Computed values

According to HSEsol, VSeO$_{5}$ (Pnma) has a net moment of 0.14 μB per atom.
At the GGA-PBE level, potassium gold antimonide (K$_{5}$AuSb$_{2}$) (R$\bar{3}$m) shows an energy of formation of -0.48 eV per atom.
At the PET-OMat-S (machine-learned potential) level, titanium vanadium germanide (TiVGe$_{2}$) (Pmmm) (external pressure of 6 GPa) shows a volume of 14.7 Å³ per atom.
At the GGA-PBEsol level, hafnium gold germanide (HfAuGe) (I4/mmm) shows a density of 13.98 g/cm³, a mean distance to the nearest neighbour of 2.683 Å, a lattice constant a of 3.894 Å, a lattice constant c of 14.04 Å and a mean distance from the Au site to its 12 nearest neighbours of 2.872 Å.
Measurements on Al (Fm-3m) find a volume of 16.60 Å³/atom (diffraction). At the PET-OMat-S (machine-learned potential) level, Al (Fm-3m) (started as fcc) shows a volume of 16.4 Å³ per atom.
At the GGA-PBE level, Hf2ZrCN2 (C2) (-2.4% biaxial strain in the (001) plane) shows a lattice constant a of 5.486 Å, a lattice constant b of 9.523 Å, a lattice constant c of 5.692 Å, a density of 11.51 g/cm³, a mean distance to the nearest neighbour of 2.253 Å and a shortest distance from Hf to its first shell of neighbours of 2.242 Å.
According to r²SCAN, InZnSiN$_{3}$ (Cc) has a mean electron mass of 0.25 electron masses.
At the MACE-MPA-0 (machine-learned potential) level, the Th-Pt-Au compound Th$_{2}$PtAu$_{3}$ (P$\bar{6}$m2) shows a shear modulus (Hill average) of 10.21 GPa, a Young's modulus (Hill average) of 29.71 GPa, an elastic constant C11 of 166.8 GPa, an elastic constant C12 of 159.5 GPa, an elastic constant C13 of 80.47 GPa and an elastic constant C33 of 109.5 GPa.